compound & space group & system & functional & volume [Å³ per atom] & expt. \\
\hline
MgZn$_{3}$S$_{3}$Se & Amm2 & biaxial ε$_{∥}$ = -1%, (001) plane & DFT (r2SCAN) & 21 & - \\
ZrIr$_{2}$Zn & P4/mmm & biaxial ε$_{∥}$ = -1.5%, (110) plane & hybrid DFT (HSE06) & 15 & - \\
Cu3N & Pm-3m & -1.5% uniaxial strain along [111] & AM05 & 13 & unstrained Cu3N (Pm-3m): volume = 13.87 Å³/atom (diffraction) \\
TiPt$_{5}$P & P4/mmm & - & DFT (r2SCAN) & 15 & - \\
argutite (GeO$_{2}$) & - & - & DFT-PBEsol & 9 & volume = 9.20 Å³/atom (diffraction) \\
Ru$_{4}$GeSi & P4/mmm & - & rev-vdW-DF2 & 15 & - \\
CuPd$_{2}$ & I4/mmm & - & DFT-PBEsol & 14 & - \\
WRu$_{3}$Co$_{2}$ & P$\bar{6}$m2 & - & SevenNet-0 (machine-learned potential) & 14 & - \\
SrPtGe$_{3}$ & I4mm & - & DFT (LDA) & 20 & - \\
Ti$_{2}$Pt$_{2}$GeSi & P$\bar{4}$m2 & biaxial ε$_{∥}$ = +2.4%, (001) plane & SevenNet-l3i5 (machine-learned potential) & 18 & - \\
Ta$_{2}$Ti$_{5}$ & I4/mmm & - & rMS-RPBEl & 18 & - \\
2H-NbS$_{2}$ & - & biaxial ε$_{∥}$ = +2.4%, (0001) plane & BEEF-vdW & 22 & - \\